DFT results

With PBEsol, we obtain for NaTbS2 (R-3m) a lattice constant a of 3.956 angstrom, a cell length c of 19.71 angstrom, a density ρ of 4.589 g/cm³ and an average distance from each atom to its closest neighbor of 2.773 angstrom. In experiments on it, a = 3.989, c = 19.87 Å (α-NaFeO2 type, X-ray diffraction). Calculations on Cr2Se3 (P-31c) (+1% biaxial strain in the (0001) plane) with r2SCAN yield a lattice constant a of 6.395 angstrom, a cell length c of 11.69 angstrom, a density ρ of 5.472 g/cm³, an average distance from each atom to its closest neighbor of 2.531 angstrom, a shortest center-to-vertex distance in the Cr coordination polyhedron of 2.525 angstrom and a maximum first-shell bond length around chromium of 2.570 angstrom. When unstrained Cr2Se3 (M (monoclinic, I2/m), C2/m) is measured, the density is 5.8 g/cm³. With HSE06+D3, we obtain for Cl (I-43m) (remark: doubtful: two programs disagree under rev-vdW-DF2) a lattice constant a of 9.558 angstrom. Calculations on MoOBr2 (C2/m) (at 2 GPa) with r2SCAN+rVV10 yield a lattice constant a of 13.29 angstrom, a unit cell dimension b of 3.756 angstrom, a cell length c of 6.772 angstrom, a density ρ of 5.543 g/cm³, an average distance from each atom to its closest neighbor of 2.224 angstrom and a shortest center-to-vertex distance in the O coordination polyhedron of 1.878 angstrom. Calculations on Pb2CdSnTe4 (Cmmm) with r2SCAN yield a lattice constant a of 9.020 angstrom, a unit cell dimension b of 12.78 angstrom, a cell length c of 4.530 angstrom, a density ρ of 7.355 g/cm³ and an average distance from each atom to its closest neighbor of 3.165 angstrom. Calculations on MgZn3O4 (Pmc21) with r2SCAN yield a lattice constant a of 3.251 angstrom, a unit cell dimension b of 11.24 angstrom, a cell length c of 5.191 angstrom, a density ρ of 4.981 g/cm³, an average distance from each atom to its closest neighbor of 1.968 angstrom and a shortest center-to-vertex distance in the O coordination polyhedron of 1.957 angstrom. Calculations on OsS2Br12 (C2/m) (at 0.5 GPa) with r2SCAN+rVV10 yield a lattice constant a of 13.73 angstrom, a unit cell dimension b of 11.11 angstrom, a cell length c of 6.188 angstrom, a density ρ of 4.499 g/cm³, an average distance from each atom to its closest neighbor of 2.346 angstrom and a shortest center-to-vertex distance in the S coordination polyhedron of 2.198 angstrom. With r2SCAN, we obtain for Hf6PtAl2 (P-62m) (+0.8% uniaxial strain along [1-100]) a lattice constant a of 7.944 angstrom, a cell length c of 3.329 angstrom, a density ρ of 12.12 g/cm³, an average distance from each atom to its closest neighbor of 2.825 angstrom, a shortest center-to-vertex distance in the Al coordination polyhedron of 2.927 angstrom and a maximum first-shell bond length around aluminum of 2.948 angstrom. In experiments on unstrained Hf6PtAl2 (P-62m), a = 7.905, c = 3.344 Å (polycrystal, X-ray powder diffraction).